DFT results

[HSEsol] In2CaGe [Fm-3m]: calculated energy band gap = 0.0 eV
[r²SCAN] TiAg [Pm-3m]: ΔEf = 0.1 eV per atom [measured: TiAg (P4/nmm): formation enthalpy = -3.199 kJ/mol (powder, direct synthesis calorimetry)]
[MACE-MPA-0 (machine-learned potential)] GaBiTe2 [R-3m] (remark: without LO-TO splitting): highest optical phonon frequency at Γ = 108 cm-1
[r²SCAN] Ta2Se3 [P2_1/m], biaxial ε∥ = -1.5%, (001) plane: average volume per atom = 20 A^3/atom
[PBEsol+DMFT] Zr3NbGa2C2 [P3m1]: largest local d moment surviving at long times in the paramagnet = 0.077 Bohr magnetons, largest instantaneous d-shell magnetic moment = 1.696 Bohr magnetons, quasiparticle mass renormalisation = 1.031
[GGA-PBEsol] Mo5Ge3 [I4/mcm], [110] axis strained uniaxially by -1.5%: calculated energy band gap = 0.0 eV [measured: unstrained Mo5Ge3 (I4/mcm): band gap = 0 eV (metallic, no gap)]
[GGA-PBEsol] Co2Sn3 [P-4c2], biaxially strained by +2% in the (001) plane, cell otherwise fixed (remark: doubtful): net magnetic moment μ = 0.2 Bohr magnetons per atom
[revM06] pyrite-type lead(IV) oxide [Pa-3]: calculated energy band gap = 1.8 eV [measured: PbO2 (β, P42/mnm): optical gap = 1.7 eV]